{"formula": "Ag₁₆Ga₇AlB₈S₃₂(101) surface", "sg": "#82", "xc": "r2SCAN", "surface formation energy [J/m²]": 0.36}
{"formula": "Mg₂CdO₃", "sg": "#164", "xc": "r2SCAN", "calculated electronic band gap [eV]": 2.73}
{"formula": "Sr₂LaTa₃O₁₁", "sg": "#71", "xc": "r2SCAN", "shear modulus [GPa]": 73, "elastic modulus (E) [GPa]": 185}
{"formula": "CuPtTe₄", "sg": "#10", "xc": "r2SCAN+rVV10", "lowest antisite pair formation energy [eV]": -0.02}
{"formula": "YAlGeO5", "sg": "Pbam", "xc": "G0W0 from r2SCAN, before the exciton", "calculated fundamental gap from G0W0 without electron–hole interaction [eV]": 6.99}
{"formula": "stannite-type copper zinc germanium selenide", "xc": "r2SCAN+rVV10", "volume per atom [Å3/atom]": 21.5, "expt.": "volume 21.73 Å³/atom (diffraction)"}
{"formula": "Ca5Si2N6", "sg": "C2/m", "xc": "r2SCAN", "bulk modulus [GPa]": 104}
{"formula": "Dy₃Au₃As₄", "sg": "#220", "xc": "r2SCAN", "remark": "4f moments left out", "total magnetic moment per atom [μ_B/atom]": 0.00}